{"compound": "GaH2Br5", "space_group": "P1", "method": "r2SCAN+D4", "volume [Å³ per atom]": 28}
{"compound": "AgRbTe", "space_group": "P2₁3", "method": "vdW-DF-cx", "volume [Å³ per atom]": 35}
{"compound": "Ta₂Bi₂PbO₉", "space_group": "I4/mmm", "method": "DFT-r2SCAN", "volume [Å³ per atom]": 14}
{"compound": "NiAuSn2", "space_group": "P63/mmc", "method": "DFT-r2SCAN", "volume [Å³ per atom]": 20}
{"compound": "scandium sesquiselenide", "space_group": "C2/m", "method": "HSE06+D3", "volume [Å³ per atom]": 23}
{"compound": "CuLi₃Cl₄", "space_group": "I4/mcm", "method": "r2SCAN+rVV10", "volume [Å³ per atom]": 16}
{"compound": "Li3BrCl2", "space_group": "P-3m1", "method": "DFT-r2SCAN", "volume [Å³ per atom]": 18}
{"compound": "Ti₃N₂H", "space_group": "R3m", "method": "DFT-r2SCAN", "volume [Å³ per atom]": 10}
{"compound": "hafnium silicon selenide", "space_group": "P4/nmm", "method": "rev-vdW-DF2", "volume [Å³ per atom]": 18, "measured": "volume 18.27 Å³/atom (diffraction)"}
{"compound": "AuCu₃Ag₂I₆", "space_group": "P-4m2", "method": "optB86b-vdW", "volume [Å³ per atom]": 28}
{"compound": "NbSr₂O₃N", "space_group": "Cmc2₁", "method": "DFT-r2SCAN", "volume [Å³ per atom]": 15}
{"compound": "CsCuMgSe2", "space_group": "I-4m2", "method": "DFT-HSE06", "volume [Å³ per atom]": 27}
{"compound": "TaO₂I", "space_group": "Cmcm", "method": "vdW-DF-cx", "volume [Å³ per atom]": 19}
{"compound": "CdSrBaSb₂", "space_group": "Cmc2₁", "method": "DFT-HSE06", "volume [Å³ per atom]": 36}
{"compound": "NbZnOCl₄", "space_group": "Cm", "method": "r2SCAN+rVV10", "volume [Å³ per atom]": 22}
{"compound": "Cu₂PmLiAs₂", "space_group": "P-3m1", "method": "DFT-r2SCAN", "volume [Å³ per atom]": 17}